crystal & symmetry & system & theory & volume per atom [Å³/atom] & measured \\
\hline
Zr6RhSn & Pm-3 & - & r²SCAN & 21.1 & - \\
hexagonal WSi2 & P6222 & +1% uniaxial strain along [1-100] & LDA & 13.2 & unstrained WSi2 (I4/mmm): volume = 13.48 Å³/atom (diffraction) \\
CsAlF4 & P4/mmm & - & LDA & 14.2 & CsAlF4 (P-62m): volume = 16.12 Å³/atom (diffraction) \\
AlKS2 & I-42d & - & PET-OMAD-S+D3(BJ) (machine-learned potential) & 23.2 & - \\
CdMg3O4 & Cmmm & - & r2SCAN+D3(BJ)-ATM & 10.3 & - \\
Hf2S & P63/mmc & +1.2% biaxial strain in the (10-10) plane & HSE12s+SOC & 19.7 & - \\
LiAgIn2S4 & I-4 & - & r²SCAN & 23.7 & - \\
Al2IrRu3Ti2 & P4/mmm & - & optB88-vdW & 14.2 & - \\